Mg2Sc6O in Fm-3m (P = 3 GPa) was studied in PBEsol, where its average volume per atom equals 19 Å³/atom.

YScZnIn in F-43m was studied in r2SCAN, where its average volume per atom equals 23 Å³/atom.

Within r²SCAN+D3(BJ), HfZrSeTe5 in Pm is found to have an average volume per atom of 28 Å³/atom.

Within r²SCAN+D3(BJ), C2H7N3S2 in P-1 is found to have an average volume per atom of 10 Å³/atom.

As10Te3 in R-3m was studied in rev-vdW-DF2, where its average volume per atom equals 24 Å³/atom.

Within PBEsol, NbAu in P4/mmm (-1% isotropic strain within the (001) plane) is found to have an average volume per atom of 17 Å³/atom.

Experimentally, PdSn (Pnma) has a volume of 18.74 Å³/atom (diffraction). PdSn in Pnma was studied in r2SCAN, where its average volume per atom equals 20 Å³/atom.

Ti2CrZn in P4/mmm was studied in HSE06, where its average volume per atom equals 15 Å³/atom.

Tl2RhF6 in Fm-3m (-2% uniaxial strain along [110]) was studied in PBEsol, where its average volume per atom equals 17 Å³/atom.

K4Cu2AsSb in Amm2 was studied in PBEsol, where its average volume per atom equals 29 Å³/atom.

Be4ZnTe5 in I-4m2 was studied in PET-OMat-S+D3(BJ) (machine-learned potential), where its average volume per atom equals 23 Å³/atom.

Within PET-OMat-S (machine-learned potential), MgZnMo2N4 in P-3m1 (-2.4% uniaxial strain along [0001]) is found to have an average volume per atom of 10 Å³/atom.

Within r²SCAN+D3(BJ)-ATM+SOC, K3Tl3H4F2 in C2 is found to have an average volume per atom of 21 Å³/atom.

Within HSE06, LiSc2NbO6 in R3 is found to have an average volume per atom of 12 Å³/atom.

Mo4GaC2P in P-6m2 was studied in r2SCAN, where its average volume per atom equals 13 Å³/atom.

Experiment gives YP (Fm-3m) a volume of 22.69 Å³/atom (diffraction). CsCl-type yttrium phosphide was studied in MS2, where its average volume per atom equals 21 Å³/atom.